- Ag2Zr2Ca in I4/mmm: PBEsol density of states within about 0.2 eV of the Fermi level 1.057 states/eV per atom, Drude plasma energy (mean over directions) 3.942 eV, Drude plasma energy (in the basal plane) 4.258 eV, Drude plasma energy (along c) 3.221 eV, resistivity times mean free path, ρλ (mean over directions) 12.57 10⁻¹⁶ Ω m², resistivity times mean free path, ρλ (in the basal plane) 11.44 10⁻¹⁶ Ω m²
- MgKRbH4 in I4mm, external pressure of 20 GPa: PBEsol+D4 lowest optical phonon at the zone centre (negative if imaginary) 120.2 cm⁻¹, mean electronic relative permittivity 3.841, long-wavelength refractive index (mean over directions) 1.960, birefringence (extraordinary less ordinary index) -0.016
- NbTiGe in P4/nmm: LDA (remark: doubtful: it includes the strain energy of another functional's geometry) energy relative to the P-62m structure 46.69 meV/atom
- Ag2HgGeSSe3 in Cm, +1% biaxial strain in the (001) plane: HSE06 calculated band gap 0.72 eV
- Ta2WMoC4 in Pmm2: r2SCAN+rVV10 (remark: doubtful: it includes the strain energy of another functional's geometry) energy of formation -0.25 eV per atom
- orthorhombic ZnGeN2 in Pna21, +0.75% biaxial strain in the (001) plane: PBEsol energy relative to the unstrained cell 1.548 meV/atom, mean in-plane stress, positive in tension 2.888 GPa
- Rh3NaB in P6/mmm: PET-OMAD-S (machine-learned potential) lowest optical phonon at the zone centre (negative if imaginary) 70.73 cm⁻¹
- cubic potassium metatantalate, relaxed from Pm-3m: RPA@r2SCAN energy of formation -2.88 eV per atom [measured: formation enthalpy -1408 kJ/mol (perovskite, powder, calorimetry)]
- GaAu2Mn in Fm-3m, [110] axis strained uniaxially by +1.2%: r²SCAN net moment 1.04 μB per atom
- NiRhIrTa in Pmmm: HSE06 calculated band gap 0.00 eV
- Cs5H3F2 in C2/m: rev-vdW-DF2 (remark: doubtful) hole mass (harmonic mean over directions) 0.458 m_e
- TiRuGa in Imma: PET-OMat-S (machine-learned potential) volume 15.5 Å³ per atom